Simulation summary

| Formula | Symmetry | Case | Theory | Bulk modulus B [GPa] | experimental value |
|---|---|---|---|---|---|
| tetragonal WSi2 | I4/mmm | - | BEEF-vdW | 222 | bulk modulus 222 GPa |
| fluorite-type AuIn2 | - | - | HSEsol | 75 | - |
| famatinite-type Cu3SbSe4 | - | - | r2SCAN0 | 64 | - |
| alpha-Li2IrO3 | - | - | HSE06+D3 | 124 | bulk modulus 106 GPa (single crystal, synchrotron single-crystal XRD to 3.8 GPa) |
| MAX-phase V2GeC | - | on the r2SCAN structure | RPA | 196 | bulk modulus 165 GPa (MAX phase) |
| MnWO4 | P2/c | - | vdW-DF3-opt2 | 134 | bulk modulus 131 GPa (single crystal, high-pressure single-crystal diffraction of Macavei and Schulz) |
| tetragonal zircon BiVO4 | I41/amd | - | PET-OMat, Reuss's bound at 300 K, on a structure that the potential relaxed and DFT didn't | 103 | BiVO4 (C2/c): bulk modulus 150 GPa |
| hcp Cd | - | - | vdW-DF3-opt2, Reuss's bound, as under hydrostatic pressure | 44 | bulk modulus 46.7 GPa (hcp) |
| RbTi2(PO4)3 | R-3c | - | HSE06+D3, Reuss's bound, as under hydrostatic pressure | 130 | bulk modulus 104 GPa (R-3c, single crystal, high-pressure single-crystal XRD) |
| chalcopyrite CuGaSe2 | - | - | PBE0 | 66 | bulk modulus 71 GPa (chalcopyrite) |
| ZnSe | - | - | revPBE | 52 | bulk modulus 62 GPa (zincblende, ultrasonic) |
| eitelite Na2Mg(CO3)2 | - | - | r2SCAN, Reuss's bound, as under hydrostatic pressure | 73 | bulk modulus 71.1 GPa (single crystal, synchrotron single-crystal XRD in a diamond-anvil cell to 13.7 GPa) |
| rhombohedral Sb | R-3m | - | optB88-vdW, Reuss's bound, as under hydrostatic pressure | 32 | bulk modulus 38 GPa (adiabatic, ultrasonics) |
| RTP (RbTiO(PO4)) | - | - | LAK | 91 | - |
| RuB2-type OsB2 | - | - | revPBE | 304 | bulk modulus 343 GPa (equation of state) |
| cubic perovskite KNbO3 | - | - | LDA | 205 | KNbO3 (Amm2): bulk modulus 142 GPa (high-pressure X-ray diffraction) |